First-principles data

At the SevenNet-0+D3(BJ) (machine-learned potential) level, MgZnSi2O6 (R3) (remark: without LO-TO splitting) shows an ω_max(Γ) of 790 cm-1.
At the rigid-ion Morse (force field) level, Mg2Zn3O5 (magnesium zinc oxide) (Cm) (remark: without LO-TO splitting) shows an ω_max(Γ) of 656 cm-1.
According to Tersoff (force field), hexagonal-diamond Ge (P63/mmc) (under uniaxial strain of -0.75% in the [11-20] direction) (remark: without LO-TO splitting) has an ω_max(Γ) of 335 cm-1. Measurements on unstrained Ge (4-layer polytype, P63/mmc) find a highest zone-centre phonon of 299 cm⁻¹ (powder, Raman).
According to PBE, CaTiO3 (calcium titanium oxide) (P4mm) (at the lattice parameters of PbTiO3) (remark: without LO-TO splitting) has an ω_max(Γ) of 744 cm-1.
According to PET-OMat-S (machine-learned potential), Au4C3 (gold carbide) (R-3m) (remark: doubtful: it relaxed to a cell whose proportions differ from the given one's by over 8%; without LO-TO splitting) has an ω_max(Γ) of 498 cm-1.
According to PET-OMat-S (machine-learned potential), VCo6Ge3Si3 (P6mm) (remark: without LO-TO splitting) has an ω_max(Γ) of 452 cm-1.
According to PBE, Rb2PtF6 (rubidium platinum fluoride) (P-3m1) (sheared by +2.25% between the [11-20] and [1-100] axes) (remark: without LO-TO splitting) has an ω_max(Γ) of 551 cm-1.
At the PBEsol level, 4H-Ag (P63/mmc) (remark: without LO-TO splitting) shows an ω_max(Γ) of 178 cm-1.
At the r²SCAN level, a sheet of GaS (remark: without LO-TO splitting) shows an ω_max(Γ) of 365 cm-1.
At the SevenNet-l3i5 (machine-learned potential) level, Cd2SSe (P3m1) ((0001)-plane biaxial strain: +2.25%) (remark: without LO-TO splitting) shows an ω_max(Γ) of 235 cm-1.
At the rigid-ion Morse (force field) level, CaZrO3 (calcium zirconium oxide) (P3m1) ((0001)-plane biaxial strain: +2%) (remark: without LO-TO splitting) shows an ω_max(Γ) of 687 cm-1.
At the PBE level, Li7Cu2N3 (lithium copper nitride) (R-3m) (remark: without LO-TO splitting) shows an ω_max(Γ) of 791 cm-1.
According to PET-OMat-S (machine-learned potential), Mn2PtNi5 intermetallic (P4/mmm) (remark: without LO-TO splitting) has an ω_max(Γ) of 275 cm-1.
At the MACE-MPA-0 (machine-learned potential) level, SrCaZr2O6 (strontium calcium zirconium oxide) (P4/mmm) (remark: without LO-TO splitting) shows an ω_max(Γ) of 799 cm-1.
At the PET-OMAD-S+D3(BJ) (machine-learned potential) level, Sb2Te3 (R-3m) (remark: without LO-TO splitting) shows an ω_max(Γ) of 163 cm-1. When it is measured, the highest zone-centre phonon is 165 cm⁻¹ (rhombohedral, Raman spectroscopy).
According to PET-OMat-S (machine-learned potential), Na9Ga4 intermetallic (Cmcm) (remark: without LO-TO splitting) has an ω_max(Γ) of 187 cm-1.
According to LDA, zincblende MgS (remark: without LO-TO splitting) has an ω_max(Γ) of 344 cm-1. When MgS (Fm-3m) is measured, the highest zone-centre phonon is 240 cm⁻¹ (infrared spectroscopy).
According to PBE, a two-dimensional structure of InI (indium iodide) (in-plane uniaxial ε = +0.5%, ⊥ shortest lattice translation) (remark: without LO-TO splitting) has an ω_max(Γ) of 101 cm-1.
At the PBE level, LuTaO4 (lutetium tantalum oxide) (I-4m2) (remark: without LO-TO splitting) shows an ω_max(Γ) of 688 cm-1.
According to PET-OMAD-S (machine-learned potential), Al7As3Sb4 (Cm) (remark: without LO-TO splitting) has an ω_max(Γ) of 345 cm-1.
At the PBE level, Pt2Si3 (platinum silicide) (P63/mmc) (remark: without LO-TO splitting) shows an ω_max(Γ) of 331 cm-1.
At the PET-OMat-S (machine-learned potential) level, BaCa2Sb2 (barium calcium antimonide) (P-3m1) (remark: without LO-TO splitting) shows an ω_max(Γ) of 176 cm-1.
According to PBEsol, Al4P3As (Amm2) (remark: without LO-TO splitting) has an ω_max(Γ) of 426 cm-1.
At the MACE-MPA-0 (machine-learned potential) level, BaPbSn2O6 (barium lead tin oxide) (P4/mmm) (remark: without LO-TO splitting) shows an ω_max(Γ) of 664 cm-1.